Calculated properties

## Zr2Se (P63/mmc)
DFT-LDA results
volume: 21 Å3/atom
experiment: Zr2Se (Pnnm): volume = 19.98 Å³/atom (diffraction)

## rhombohedral Ba2GaAl (R3m, #160)
TM results
volume: 39 Å3/atom

## rhombohedral Ba4N2BrI (R-3m, #166)
DFT-LDA results
volume: 28 Å3/atom

## rhombohedral BaCaTi2O6 (R3, #146)
LDA+U results
volume: 13 Å3/atom

## orthorhombic AcLuTe3 (Cmcm, #63)
r2SCAN meta-GGA results
volume: 35 Å3/atom

## rhombohedral CdAl4P4S (R3m, #160)
r²SCAN+D4 results
volume: 21 Å3/atom

## monoclinic CsAlS2 (C2/c, #15), +0.8% axial strain in the [010] direction
r2SCAN meta-GGA results
volume: 31 Å3/atom

## Cu6SnWSe4S4 (Imm2)
PET-MAD-S 1.6 (machine-learned potential) results
volume: 21 Å3/atom